At the r2SCAN level, InGaAsSb (space group P3m1) shows a volume of 28.7 Å³/atom. According to PBEsol, La₂PSb (space group P4/mmm) (remark: without LO-TO splitting) has a top optical phonon of 168 cm-1. According to PET-OMat-S (machine-learned potential), Al₉Cu₂Sr (space group P6/mmm) has a volume of 18.5 Å³/atom. At the HSE06 level, PtLaGe₂Si (space group I4mm) (in the unit cell of LaNiGe₂Si) shows a density of states within about 0.2 eV of the Fermi level of 0.212 states/eV per atom. At the PET-MAD-S 1.6+D3(BJ) (machine-learned potential) level, InN (space group F4̄3m) (uniaxial strain ε = +2.4% along [111]) shows an energy relative to the unstrained cell of 5.656 meV/atom and a uniaxial stress, positive in tension of 5.033 GPa. According to r²SCAN+D3(BJ)-ATM, Rb2TeCl6 (space group I4/m) has a mean electron mass of 0.61 m_e. At the PET-OMat-S (machine-learned potential) level, Pt2Ni2Cu3Ru (space group Fmmm) shows a bulk modulus of 187 GPa. According to BLYP, NiSe (space group Fm3̄m) has a volume of 16.7 Å³/atom. In experiments on NiSe (P63/mmc), the volume is 15.51 Å³/atom (diffraction).